Calculated properties

r2SCAN+D3(BJ) predicts that ScAlBi2O6 (space group No. 8) has a volume per atom of 13.0 Å3/atom.
DFT (PBEsol) predicts that Ga2Al2N3Sb (space group No. 35) has a volume per atom of 14.5 Å3/atom.
HSE06 hybrid DFT predicts that La3Fe2Au2 (space group C2/m) (remark: doubtful: a missing or small moment may come from starting with too little spin, or none) has a volume per atom of 23.8 Å3/atom.
r2SCAN meta-GGA predicts that NaK3ZrSe4 (space group No. 215) has a volume per atom of 51.0 Å3/atom.
DFT-LDA predicts that La3Mg2Ga (space group No. 164) has a volume per atom of 27.9 Å3/atom.
DFT (PBEsol) gives WO2 (tungsten dioxide) (space group No. 225) a volume per atom of 9.7 Å3/atom. Experimentally, WO2 (P21/c) has a volume of 11.09 Å³/atom (diffraction).
DFT (PBEsol) predicts that L12 ZnPt3 has a volume per atom of 14.5 Å3/atom. Experimentally, it has a volume of 14.75 Å³/atom (diffraction).
HSE12s predicts that Ca2AgIn (space group No. 225) has a volume per atom of 27.9 Å3/atom.
BEEF-vdW predicts that Te2O3F2 (space group No. 2) has a volume per atom of 16.4 Å3/atom.
DFT-LDA predicts that SiGe3S4 (space group Cm) has a volume per atom of 21.8 Å3/atom.
MACE-MPA-0 (machine-learned potential) predicts that ScCu2 (space group P6/mmm) has a volume per atom of 16.0 Å3/atom.
PET-OMat-S+D3(BJ) (machine-learned potential) predicts that BCl (space group No. 137) has a volume per atom of 21.9 Å3/atom. Measurements on BCl (P42/nmc) find a volume of 22.29 Å³/atom (diffraction).